DFT results

With GGA-PBEsol, we obtain for double perovskite BiYBa2O6 a lowest zone-centre optic mode frequency (negative when imaginary) of -120.8 cm^-1.
With GGA-PBEsol, we obtain for GaIn2P2Sb (P3m1) a lowest zone-centre optic mode frequency (negative when imaginary) of 42.89 cm^-1.
Calculations on NiAs-type AlP (P63/mmc) (+1% biaxial strain in the (0001) plane, other dimensions held) with LDA yield a lowest zone-centre optic mode frequency (negative when imaginary) of 177.6 cm^-1.
With GGA-PBE, we obtain for Hf2SrBaO6 (Pmm2) a lowest zone-centre optic mode frequency (negative when imaginary) of 18.25 cm^-1.
With PET-OMat-S (machine-learned potential), we obtain for Sn5C3Ge2 (R3m) a lowest zone-centre optic mode frequency (negative when imaginary) of 21.00 cm^-1.
Calculations on wurtzite HgTe (P63mc) (+0.75% biaxial strain in the (11-20) plane) with Stillinger-Weber (force field) yield a lowest zone-centre optic mode frequency (negative when imaginary) of 37.72 cm^-1.
Calculations on CrVRbO6 (Imma) with PET-OMat-S (machine-learned potential) yield a lowest zone-centre optic mode frequency (negative when imaginary) of -487.7 cm^-1.
With r2SCAN+rVV10, we obtain for TiS2 (P-3m1) (+2.4% uniaxial strain along [1-100]) a lowest zone-centre optic mode frequency (negative when imaginary) of 127.5 cm^-1.
Calculations on WTaCSi (R3m) with MACE-MPA-0 (machine-learned potential) yield a lowest zone-centre optic mode frequency (negative when imaginary) of 89.56 cm^-1.
With PET-OMat-S+D3(BJ) (machine-learned potential), we obtain for ZrHf2S6 (C2/m) (-4.5% (001) biaxial strain, out-of-plane dimension fixed) a lowest zone-centre optic mode frequency (negative when imaginary) of 58.28 cm^-1.
Calculations on Sc2H3Br3 (R32) with SevenNet-0+D3(BJ) (machine-learned potential) yield a lowest zone-centre optic mode frequency (negative when imaginary) of 86.87 cm^-1.
With GGA-PBEsol, we obtain for AlPdAg2 (F-43m) a lowest zone-centre optic mode frequency (negative when imaginary) of 126.0 cm^-1.
With PET-OMat-S (machine-learned potential), we obtain for TiZrBa2O6 (Fm-3m) ((001)-plane biaxial strain: +2%) a lowest zone-centre optic mode frequency (negative when imaginary) of -173.5 cm^-1.
With GFN1-xTB (tight binding), we obtain for SnSi3 (Fmm2) a lowest zone-centre optic mode frequency (negative when imaginary) of 73.98 cm^-1.
Calculations on Al2Co6C (P4/mmm) with MACE-MPA-0 (machine-learned potential) yield a lowest zone-centre optic mode frequency (negative when imaginary) of 122.0 cm^-1.
With GGA-PBEsol, we obtain for a free-standing 2D crystal of MoTe2 (uniaxial strain ε_xx = +4.8%, x ∥ shortest lattice vector) a lowest zone-centre optic mode frequency (negative when imaginary) of 116.6 cm^-1.
Calculations on Al2PAs (Cm) with GFN1-xTB (tight binding) yield a lowest zone-centre optic mode frequency (negative when imaginary) of 51.82 cm^-1.
Calculations on Zn2NBr (P3m1) (in the Zn2NI lattice) with vdW-DF-cx yield a lowest zone-centre optic mode frequency (negative when imaginary) of 70.19 cm^-1.
With PET-OMAD-S (machine-learned potential), we obtain for VTiGe2Si2 (F222) a lowest zone-centre optic mode frequency (negative when imaginary) of 130.1 cm^-1.
Calculations on NbZrN2 (P4/mmm) ((001)-plane biaxial strain: +3.6%) with MACE-MPA-0 (machine-learned potential) yield a lowest zone-centre optic mode frequency (negative when imaginary) of -37.19 cm^-1.
With GGA-PBEsol, we obtain for TiSiC2 (P3m1) ((11-20)-plane biaxial strain: +1.6%) a lowest zone-centre optic mode frequency (negative when imaginary) of 194.5 cm^-1.
With GGA-PBEsol, we obtain for Cd2HgF6 (P-3m1) a lowest zone-centre optic mode frequency (negative when imaginary) of 59.29 cm^-1, an average electronic part of the relative permittivity of 3.213 and an orientationally averaged refractive index in the long-wavelength limit of 1.792.
With PET-OMat-S+D3(BJ) (machine-learned potential), we obtain for SnZnN2 (R3m) a lowest zone-centre optic mode frequency (negative when imaginary) of 92.41 cm^-1.
Calculations on soda niter (NaNO3) with GGA-PBE yield a lowest zone-centre optic mode frequency (negative when imaginary) of 58.30 cm^-1.
With r²SCAN, we obtain for 15R-SiC (R3m) (-1% biaxial strain in the (0001) plane) a lowest zone-centre optic mode frequency (negative when imaginary) of 170.4 cm^-1, an average electronic part of the relative permittivity of 6.573, an orientationally averaged refractive index in the long-wavelength limit of 2.564 and a refractive index difference n_e − n_o of 0.060. As measured, SiC (15-layer polytype, R3m) has a size of the birefringence of 0.0474 (doped, at 584 nm, interference fringes in a prism). As measured, unstrained SiC (15R, R3m) has an electronic permittivity of 6.52 (in the basal plane, 300 K) and a refractive index of 2.6968 (at 589 nm, along c, prism minimum deflection).
With GGA-PBEsol, we obtain for ZnCd2MgS4 (R3m) a lowest zone-centre optic mode frequency (negative when imaginary) of 33.68 cm^-1.
Calculations on a free-standing 2D crystal of MoS2 with GGA-PBEsol yield a lowest zone-centre optic mode frequency (negative when imaginary) of 286.4 cm^-1.
With LDA, we obtain for Si3Ge2Sn (P3m1) (+1% (0001) biaxial strain, out-of-plane dimension fixed) a lowest zone-centre optic mode frequency (negative when imaginary) of 59.97 cm^-1.
With GGA-PBEsol, we obtain for YRbS2 (R-3m) ((11-20)-plane biaxial strain: +2%) a lowest zone-centre optic mode frequency (negative when imaginary) of 68.54 cm^-1.
Calculations on Cd4SSeTe2 (R3m) with PET-OMat-S+D3(BJ) (machine-learned potential) yield a lowest zone-centre optic mode frequency (negative when imaginary) of 21.24 cm^-1.
With r²SCAN, we obtain for In2GaAs2Sb (P3m1) a lowest zone-centre optic mode frequency (negative when imaginary) of 34.55 cm^-1.
Calculations on SnTi3C4 (P-43m) with PET-OMat-S (machine-learned potential) yield a lowest zone-centre optic mode frequency (negative when imaginary) of 143.6 cm^-1.